Calculated properties

Crystal; Space group; System; Theory; Remark; Result; measured
CoHf2Se6; No. 12; -; r2SCAN+rVV10; -; "largest atomic moment 0.16 μB; magnetisation 0.00 T; size of the spin polarisation at Fermi level 0.00 %; lead of parallel spins over the best other order -6 meV per magnetic atom"; -
Mn4OsIr2Ga; P4/mmm; -; r²SCAN; -; "largest atomic moment 3.54 μB; magnetisation 0.00 T; size of the spin polarisation at Fermi level 0.00 %; lead of parallel spins over the best other order -186 meV per magnetic atom"; -
NaBi; P4/mmm; (211) surface; r2SCAN+rVV10; -; work function 3.29 eV; -
β-Co2As2O7; C2/m; -; r2SCAN+U; -; magnetic moment 0.00 μB/atom; -
GdCo; No. 141; -; r²SCAN; -; volume 21.3 Å³/atom; -
Ba3CdZnSc2As2O5; No. 119; light: sun, lifetime: 1, gap: HSE06, bands: semilocal; HSE06, with r2SCAN's spin-orbit correction; -; calculated band gap in the cell 1.46 eV; -
Ca2SnPF3; No. 166; -; r²SCAN; -; "density 3.88 g/cm³; energy above competing phases 24 meV/atom; cohesive energy 4.84 eV/atom"; -
LiCo2F6; No. 5; -; r2SCAN+U; -; formation energy -2.41 eV/atom; -
Cs2Ag2PaTe4; No. 21; -; HSE; -; "calculated least direct gap 2.43 eV; calculated band gap with spin-orbit coupling 2.26 eV"; -
InWN3; No. 148; -; r²SCAN; -; magnetic moment 0.00 μB/atom; -
MgScSbO5; No. 15; -; r2SCAN+rVV10; -; volume 11.5 Å³/atom; -
TiTaMn4; P63mc; double counting: fixed, bands: r2scan, kelvin: 600; r2SCAN+DMFT at 600 K with a fixed double counting, paramagnetic; -; "paramagnet's gap by DMFT 0.0 eV; paramagnet's largest lasting local moment along one axis by DMFT 0.73 μB; largest instantaneous local moment along one axis by DMFT 2.15 μB"; -
CoHfSnO6; No. 150; -; r2SCAN+U+rVV10; -; largest atomic moment 0.97 μB; -
Y2ZrGeTe6; No. 3; -; r2SCAN+rVV10; -; volume 32.7 Å³/atom; -
FeRu; Pm-3m; (310) surface; r²SCAN; -; surface energy 2.80 J/m2; -
La4YTi4N10; I4/mmm; -; r²SCAN; -; "shear modulus 65 GPa; Young's modulus 172 GPa"; -
Ag3GaSiO5; No. 85; -; r²SCAN; -; formation energy -1.48 eV/atom; -
MnRhAl2; No. 123; -; r²SCAN; -; lead of parallel spins over the best other order 25 meV per magnetic atom; -
Ni3AlO6; P-3m1; -; r²SCAN; the magnetic order is undecided; magnetic moment 0.30 μB/atom; -
ordered Ni3Ge0.5Si0.5; No. 123; -; r²SCAN; the magnetic order is undecided; magnetic moment 0.03 μB/atom; -
Ti2O3 (titanium(III) oxide); No. 60; double counting: following, bands: r2scan, kelvin: 600; r2SCAN+DMFT at 600 K, paramagnetic; -; "gap of the paramagnet by DMFT 0.0 eV; paramagnet's largest lasting local moment along one axis by DMFT 0.64 μB; largest instantaneous local moment along one axis by DMFT 1.32 μB"; Ti2O3 (corundum, R-3c): band gap 0.2 eV (optical conductivity)
In2AlN2; No. 166; -; r²SCAN; -; magnetic moment 0.00 μB/atom; -
MoRe4C3; No. 187; (10-13) surface plane; r²SCAN; -; surface energy 3.85 J/m2; -
Pt3AgO; Pm; -; r²SCAN; -; "density 15.89 g/cm³; energy above competing phases 128 meV/atom; cohesive energy 4.66 eV/atom; states at Fermi level 0.62 per eV per atom"; -